With CHGNet 0.3.0 (machine-learned potential), we obtain for AlScLa2O6 (No. 123) (remark: without LO-TO splitting) an ω_max(Γ) of 773 cm^-1.
Calculations on LiCuPbN2 (P-4m2) with PET-OMat-S (machine-learned potential) (remark: without LO-TO splitting) yield an ω_max(Γ) of 447 cm^-1.
Calculations on α-Hf with PBEsol (remark: without LO-TO splitting) yield an ω_max(Γ) of 105 cm^-1.
With MACE-MPA-0 (machine-learned potential), we obtain for RuMo (No. 187) (remark: without LO-TO splitting) an ω_max(Γ) of 119 cm^-1.
Calculations on rutile SnO2 (No. 136) with PBE (remark: without LO-TO splitting) yield an ω_max(Γ) of 706 cm^-1. As measured, it has a highest zone-centre phonon of 776 cm⁻¹ (rutile, single crystal, B2g, Raman).
Calculations on w-AlN (-2.4% (0001) biaxial strain, out-of-plane dimension fixed) with AM05 (remark: without LO-TO splitting) yield an ω_max(Γ) of 757 cm^-1. In the lab, AlN (F-43m) shows a highest zone-centre phonon of 646 cm⁻¹ (film, infrared spectroscopic ellipsometry).
Calculations on NiCo5Fe6 (No. 47) with MEAM (force field) (remark: without LO-TO splitting) yield an ω_max(Γ) of 302 cm^-1.
Calculations on NiRb2Te2 (No. 71) (strained +1.5% in shear between [100] and [010]) with PET-MAD-S 1.6 (machine-learned potential) (remark: without LO-TO splitting) yield an ω_max(Γ) of 242 cm^-1.
Calculations on WTiCB (No. 160) with PET-MAD-S 1.6 (machine-learned potential) (remark: without LO-TO splitting) yield an ω_max(Γ) of 726 cm^-1.
With MACE-MPA-0 (machine-learned potential), we obtain for CdMgSe2 (P3m1) (remark: without LO-TO splitting) an ω_max(Γ) of 251 cm^-1.
Calculations on ordered Ga0.5Al0.5As (No. 26) with PET-OMat-S (machine-learned potential) (remark: without LO-TO splitting) yield an ω_max(Γ) of 353 cm^-1.
With SevenNet-0 (machine-learned potential), we obtain for Hg2Zn2SeTe3 (No. 25) (remark: without LO-TO splitting) an ω_max(Γ) of 160 cm^-1.
With bond-order (force field), we obtain for ordered CdSe0.5Te0.5 (No. 160) (+2.4% (0001) biaxial strain, out-of-plane dimension fixed) (remark: without LO-TO splitting) an ω_max(Γ) of 203 cm^-1.
Calculations on SnGe (F-43m) with PET-MAD-S 1.6 (machine-learned potential) (remark: without LO-TO splitting) yield an ω_max(Γ) of 226 cm^-1.
With LDA, we obtain for SrIn2As2 (P63/mmc) (remark: without LO-TO splitting) an ω_max(Γ) of 218 cm^-1.
Calculations on Zr2SbN2 (No. 139) (under 2 GPa) with PBEsol (remark: without LO-TO splitting) yield an ω_max(Γ) of 703 cm^-1.
Calculations on 2H-SnS2 (P-3m1) (+1% uniaxial strain along [1-100]) with PBEsol+D3 (remark: without LO-TO splitting) yield an ω_max(Γ) of 335 cm^-1. When unstrained SnS2 (P-3m1) is measured, the highest zone-centre phonon is 339 cm⁻¹ (single crystal, room-temperature far-infrared reflectivity).
With MACE-MPA-0 (machine-learned potential), we obtain for K3Cl2I (No. 187) (remark: without LO-TO splitting) an ω_max(Γ) of 185 cm^-1.
Calculations on ZrMn6Al3As3 (P-6m2) with PET-OMat-S (machine-learned potential) (remark: without LO-TO splitting) yield an ω_max(Γ) of 414 cm^-1.
Calculations on LaGe3 (No. 221) with PBEsol (remark: without LO-TO splitting) yield an ω_max(Γ) of 187 cm^-1.
With MACE-MPA-0 (machine-learned potential), we obtain for ScAlO3 (R-3c) (remark: without LO-TO splitting) an ω_max(Γ) of 732 cm^-1.
With PBEsol, we obtain for ordered HgS0.25Se0.75 (No. 156) (keeping the Cd4SSe3 lattice) (remark: without LO-TO splitting) an ω_max(Γ) of 255 cm^-1.
With SevenNet-l3i5 (machine-learned potential), we obtain for Cs2Zn3N2Se (P6/mmm) (remark: without LO-TO splitting) an ω_max(Γ) of 760 cm^-1.
With PET-MAD-S 1.6 (machine-learned potential), we obtain for MgZr4GeC2 (No. 187) (remark: without LO-TO splitting) an ω_max(Γ) of 561 cm^-1.
With PET-MAD-S 1.6 (machine-learned potential), we obtain for InBaRbP2 (No. 115) (remark: without LO-TO splitting) an ω_max(Γ) of 262 cm^-1.
With PET-OMat-S (machine-learned potential), we obtain for ordered SnS0.5Se0.5 (No. 25) (-1% strain applied along the [010] axis) (remark: without LO-TO splitting) an ω_max(Γ) of 134 cm^-1.
Calculations on NbP (I41md) (-3% biaxial strain in the (001) plane, other dimensions held) with PBE (remark: without LO-TO splitting) yield an ω_max(Γ) of 407 cm^-1. Measurements on unstrained NbP (non-centrosymmetric body-centred tetragonal (NbAs type), I41md) find a highest zone-centre phonon of 389.2 cm⁻¹ (single crystal, 300 K, polarized micro-Raman).
With PET-MAD-S 1.6 (machine-learned potential), we obtain for AuCu3-type ThSn3 (Pm-3m) (-3% biaxial strain in the (001) plane) (remark: without LO-TO splitting) an ω_max(Γ) of 149 cm^-1.
Calculations on GaIn3Se3S (No. 156) (+1.6% (0001) biaxial strain, out-of-plane dimension fixed) with PBE+D3(BJ) (remark: without LO-TO splitting) yield an ω_max(Γ) of 266 cm^-1.
Calculations on Mg2CaBa3B3O9F3 (No. 146) with SevenNet-0 (machine-learned potential) (remark: without LO-TO splitting) yield an ω_max(Γ) of 1220 cm^-1.
Calculations on AlVLa2O6 (No. 123) with PET-OMat-S (machine-learned potential) (remark: without LO-TO splitting) yield an ω_max(Γ) of 702 cm^-1.
Calculations on AuPt (No. 123) (-1% biaxial strain parallel to (110)) with PBE (remark: without LO-TO splitting) yield an ω_max(Γ) of 165 cm^-1.